With r2SCAN meta-GGA, we obtain for CoCrPPt4 (P4/mmm, no. 123) (on the lattice of CrPt4PdP) a N(E) within ~0.2 eV of E_F of 0.612 states/eV per atom, a spin polarisation near the Fermi level of 51.27 % and a maximum site-projected spin moment of 3.142 μ_B.
In the lab, C18H18Cl2N2O2 (P-1) shows a volume of 10.47 Å³/atom (295 K, diffraction). With r²SCAN+D3(BJ), we obtain for C18H18Cl2N2O2 (P-1, no. 2) a volume of 9.7 Å³/atom.
Calculations on Hf2P4Pd4Ti (Pm, no. 6) (-2.25% uniaxial strain along [001], other dimensions held) with r2SCAN meta-GGA yield a strain energy E_s of 8.054 meV per atom and an axial stress under uniaxial loading (tensile positive) of -7.219 GPa.
Calculations on C5Ca4FeNi2 (C2/m, no. 12) (-3% biaxial strain in the (001) plane) with MACE-MPA-0 (machine-learned potential) (remark: not the ground state) yield a strain energy E_s of 9.273 meV per atom and an average in-plane normal stress (+ tensile, − compressive) of -3.291 GPa.
With DFT (PBEsol), we obtain for CoGa5Lu (P4/mmm, no. 123) (-1.6% uniaxial strain along [110]) a volume of 16.1 Å³/atom.
With optB86b-vdW, we obtain for C22H10Cl4N2 (P-1) a calculated direct band gap of 1.386 eV.
Calculations on IrCo4Al2 (R3m) with MACE-MPA-0 (machine-learned potential) yield an elastic tensor component C44 of 75.97 GPa, a Hill-averaged Poisson ratio of 0.301, a speed of sound (longitudinal, polycrystalline) of 5.629 km/s, a v_t (polycrystal) of 3.002 km/s and a Debye temperature (elastic) of 430.1 K.
Calculations on Al2Co3 (P4/mmm, no. 123) with r2SCAN meta-GGA yield a density ρ of 6.770 g cm⁻³, an avg. NN distance r_NN of 2.437 Å, a cell parameter a of 2.818 Å, a cell parameter along the c axis of 14.26 Å and a mean Al-site bond distance (CN = 8) of 2.460 Å.
With SevenNet-l3i5 (machine-learned potential), we obtain for LiSe2Tm (R-3m, no. 166) a volume of 22.8 Å³/atom.
Calculations on AsF5Fr2O (I4mm, no. 107) (-2.4% uniaxial strain along [110]) with HSE06 hybrid DFT yield a volume of 22.5 Å³/atom.
Calculations on BiInPb2S5 (Cmc21, no. 36) with LAK (remark: doubtful: it includes the strain energy of another functional's geometry) yield an E_form of -0.70 eV/atom.
With SevenNet-l3i5 (machine-learned potential), we obtain for Mg4Nb2O9 (P63/m) a lowest zone-centre optic mode frequency (negative when imaginary) of -131.4 1/cm.